DFT results

Compound; Space group; Case; Theory; Remark; Result; lab value
CuAlW2O8; P2; -; HSE06; -; calculated smallest direct gap 1.580 eV; -
hafnium titanate; I-4m2, tetragonal; +2% (001) biaxial strain; PET-OMat-S (machine-learned potential); -; "energy relative to the unstrained cell 9.075 meV/atom; mean in-plane stress, positive in tension 5.640 GPa"; -
Ge2BiSb3Te8; Pm, monoclinic; -0.75% (001) biaxial strain; rev-vdW-DF2; -; "lattice constant a 7.401 Å; lattice constant b 4.262 Å; lattice constant c 14.15 Å; density 6.577 g/cm³; mean distance to the nearest neighbour 2.976 Å; shortest distance from Ge to its first shell of neighbours 2.834 Å"; -
CsRbSn2Br6; P4/mmm, tetragonal; +3% (100) biaxial strain; PBE; -; volume 43 Å³/atom; -
TiGeSi4N8; F-43m; -; revPBE; doubtful; electron effective mass 2.02 m_e; -
AgYO2; R-3m, rhombohedral; -; mBJ; -; electron effective mass 0.45 m_e; -
NiAu2CdZn4; R-3m, rhombohedral; -; MACE-MPA-0 (machine-learned potential); without LO-TO splitting; highest zone-center phonon 175 cm-1; -
MnAs; P63/mmc; started as P63/mmc; r2SCAN; doubtful; formation energy -0.5 eV/atom; formation enthalpy = -56.9 kJ/mol